DFT results

GFN1-xTB (tight binding) predicts that silicon carbide in Imm2, no. 44 has a cell volume per atom of 11.6 Å3/atom. In experiments on SiC (R3m), the volume is 10.33 Å³/atom (diffraction). DFT-PBE predicts that InGaN2 in Pmn21 has a cell volume per atom of 13.8 Å3/atom. DFT (LDA) gives GeSb2SeTe3 in R3m, no. 160 a cell volume per atom of 28.9 Å3/atom. DFT-PBE predicts that Hg4Ca3Ba3 in Amm2, no. 38 (remark: doubtful: it relaxed to a cell whose proportions differ from the given one's by over 8%) has a cell volume per atom of 34.0 Å3/atom.